Computed values

GeSSe in #156, V_S× (site 2 of 2), 24-atom simulation cell by rev-vdW-DF2 → density of states N(E) averaged over approximately E_F ± 0.4 eV 0.234 states/eV per atom
ordered Mg0.6Zn0.4O in #12 by DFT (r2SCAN) → cell parameter a 9.911 Å, b-axis length 2.996 Å, lattice parameter c 7.328 Å, ρ 4.977 g/cm^3, average nearest-neighbor distance 2.103 Å, conventional unit cell angle β 119.5 °
Pb2GeSi3C3Sn3 in #8 by SevenNet-0 (machine-learned potential) → formation enthalpy 0.5 eV atom⁻¹
(110)-oriented NiCu3 surface in #47, 4.1 Å thick by DFT (PBEsol) → average nearest-neighbor distance 2.435 Å, extent of the slab's atomic coordinates along the surface normal 2.074 Å, minimum atomic pair distance r_min 2.340 Å
PtNiZn2 in Pmmm, (110) surface, 10.7 Å film by revPBE (remark: doubtful: it includes the strain energy of another functional's geometry) → E_surf 1.1 J m⁻²
GeSn2SiO8 in P3 by PBE+D3 (remark: doubtful: it includes the strain energy of another functional's geometry) → enthalpy of mixing ΔH_mix from the P3 end members GeSi3O8 and GeSn3O8 -0.876 meV/atom
InBNP in #156 by DFT (PBE) → cell parameter a 3.375 Å, lattice parameter c 5.727 Å, ρ 5.015 g/cm^3, average nearest-neighbor distance 1.828 Å, mean interatomic distance between indium and its 3 nearest neighbouring atoms 2.159 Å
(010)-oriented TiNbO4 surface in #65, 13.4 Å thick by DFT (LDA) → E_surf 0.8 J m⁻²
Ge5Si3 in P3m1, Sb substituting for Ge (site 5 of 5), 1 in 20 by DFT (PBE) → cell parameter a 4.021 Å, lattice parameter c 13.11 Å, mean distance between the dopant and its 4 nearest neighbours 2.630 Å, volume change per atom 1.954 %
MnFeNi6 in #225 by PET-OMat-S (machine-learned potential) → atomic volume 11 Å^3/atom
In3P2As in #156, V_As×, 24-atom simulation cell by PW91 (remark: doubtful: the moment doesn't fit the electron count, so bands are partly filled on this k-mesh) → calculated widest band gap in the vicinity of the Fermi level 0.251 eV, calculated highest occupied to lowest unoccupied eigenvalue gap 0.000 eV
ordered Sn0.5Si0.125Ge0.375 in #6, V_Ge× (site 3 of 3), 32-atom supercell, referenced to the pure elements by DFT (r2SCAN) (remark: doubtful: it includes the strain energy of another functional's geometry) → formation energy 2.2 eV
ThGaSi in #119 by DFT (r2SCAN) → cell parameter a 4.230 Å, lattice parameter c 14.34 Å, ρ 8.537 g/cm^3, average nearest-neighbor distance 2.658 Å, minimum atomic pair distance r_min 2.362 Å
thortveitite-type Mg2As2O7 in C2/m, Bi substituting for As, 1 in 6 by r²SCAN+D3(BJ) → calculated widest band gap in the vicinity of the Fermi level 2.422 eV, calculated highest occupied to lowest unoccupied eigenvalue gap 2.422 eV
Cd2MgZnS2Se2 in #42 by DFT (PBE) (remark: doubtful) → static dielectric constant κ 10
wurtzite CdSe in P63mc, (10-10) surface, 3.8 Å film by DFT (PBEsol) (remark: doubtful: it includes the strain energy of another functional's geometry) → E_surf 0.3 J m⁻²
(110)-oriented cubic BAs surface in #216, 6.8 Å thick by LAK → calculated direct band gap 2.000 eV [measured: bulk BAs (F-43m): smallest direct gap = 4.12 eV (298 K, ellipsometry)]
BiSbSe2Te in R3m by PBE+D3(BJ) → calculated direct band gap 0.339 eV [measured: BiSbSe2Te (alloy, R-3m): band gap = 0.16 eV (300 K, onset of infrared transmittance)]
In2GaScN4 in #82 by r²SCAN+D3(BJ) → atomic volume 14 Å^3/atom
diamond cubic Si in Fd-3m, (001) surface, 10.9 Å film, hydrogen-capped by DFT (PBEsol) → surface formation energy with respect to the bulk and H2 molecules 0.491 J m⁻²
antifluorite Rb2Se in Fm-3m by DFT (PBE) → cell parameter a 8.115 Å, ρ 3.106 g/cm^3, average nearest-neighbor distance 3.514 Å, mean interatomic distance between selenium and its 8 nearest neighbouring atoms 3.514 Å [measured: a = 8.01 Å (cubic), density = 3.22 g/cm³]
orthorhombic CaCl2 in Pnnm, (010) surface, 16.2 Å film by HSE06@PBE → valence band maximum below the vacuum level 8.8 eV
ordered Sn0.5Ge0.5 in #11, Sn_i×, supercell of 24 atoms, under tin-rich conditions by PBE+D3 (remark: doubtful: it includes the strain energy of another functional's geometry) → formation energy 2.0 eV
PtAlGa in #216 by DFT (PBE) (remark: doubtful) → density of states N(E) averaged over approximately E_F ± 0.4 eV 0.344 states/eV per atom
Fe2Ni in #139, V_Fe×, 27-atom simulation cell by DFT (r2SCAN) → density of states N(E) averaged over approximately E_F ± 0.4 eV 0.666 states/eV per atom, degree of spin polarisation around E_F -59.09 %, net spin magnetic moment per cell 54.23 Bohr magnetons, maximum local spin moment 3.034 Bohr magnetons
HfTaCN in #160, C_N×, 28-atom simulation cell by rSCAN → density of states N(E) averaged over approximately E_F ± 0.4 eV 0.263 states/eV per atom
ZnRh2O4 spinel by DFT (PBE) (remark: doubtful) → mean clamped-ion dielectric constant 8.919, directionally averaged long-wavelength refractive index 2.986
GeSi2 in #119, V_Si× (next to 4 Ge), supercell of 30 atoms, under silicon-rich conditions by rev-vdW-DF2 (remark: doubtful: it includes the strain energy of another functional's geometry) → formation energy 2.8 eV
SrAg2Ge2 in #139 by WC → density of states N(E) averaged over approximately E_F ± 0.4 eV 0.327 states/eV per atom
Cu2S, (001)-oriented film, ~8 Å thick, outermost Cu replaced by Li by hybrid DFT (HSE06) → conduction band minimum below the vacuum level 2.2 eV
Al12As9Sb2P in #6 by hybrid DFT (HSE06) (remark: doubtful: it includes the strain energy of another functional's geometry) → enthalpy of mixing ΔH_mix from the Pmm2 end members Al4As3Sb and Al4As3P 4.030 meV/atom
NiAs-type SnCu by DFT (PBE) → density of states N(E) averaged over approximately E_F ± 0.2 eV 0.331 states/eV per atom, mean carrier speed at the Fermi energy 11.11 10⁵ m/s